DFT results

* orthorhombic Na1 O3 Pb1 Rb1 in No. 63: r2SCAN meta-GGA electronic contribution to the dielectric constant from r2SCAN 3.50
* La2MgGeO6 in R-3: derived from the RPA on formation and cohesion (on r2SCAN's orbitals) RPA formation energy per O atom -5.21 eV
* tetragonal Eu1 Ge1 Sc1 in No. 139: r2SCAN meta-GGA bulk modulus K 51 GPa
* Zn2TeS in P-4m2: HSE06+D3 volume 23.2 Å³/atom
* MnGaGe in P4/nmm, double counting: fixed, bands: r2scan, kelvin: 300: r2SCAN+DMFT at 300 K with a fixed double counting, paramagnetic energy gap from paramagnetic DMFT 0.0 eV, maximum persistent local moment μ_loc (one Cartesian component, paramagnetic DMFT) 2.21 μ_B, maximum DMFT instantaneous local moment √⟨m_z²⟩ 2.82 μ_B
* tetragonal Pt3 Ru4 in No. 139: r2SCAN meta-GGA magnetization M 0.00 μB per atom
* tetragonal C4 Ta3 Zr1 in No. 139: r2SCAN meta-GGA volume 11.5 Å³/atom
* hexagonal Mn1 S8 Ta4 in No. 194: r2SCAN meta-GGA volume 18.7 Å³/atom
* gupeiite (Fe3Si): OFR2 magnetization M 1.24 μB per atom; vs experimental value: net moment = 1.2 μB/atom (roughly)
* tetragonal As1 Nb1(110) in No. 109: r2SCAN meta-GGA surface energy per unit area 1.98 J/m^2
* LiYS2 in R-3m: HSE06 hybrid DFT calculated band-gap energy 2.84 eV
* cubic Bi1 Br1 Cu6 O8 in No. 225: r2SCAN+U volume 12.4 Å³/atom
* cubic Hf1 Mn1 in No. 221: r2SCAN meta-GGA E_f 0.00 eV per atom
* cubic Cd3 O5 Si1(111) in No. 215: r2SCAN meta-GGA surface energy per unit area 0.79 J/m^2
* hexagonal As1 B1 Ba3 O3 in No. 194: r2SCAN meta-GGA E_f -2.54 eV per atom
* rhombohedral Ce1 N2 Sr1 in No. 166: r2SCAN meta-GGA ρ_calc 6.19 g cm⁻³, decomposition energy ΔEd (compound minus competing phases) -115 meV per atom, E_coh 5.24 eV per atom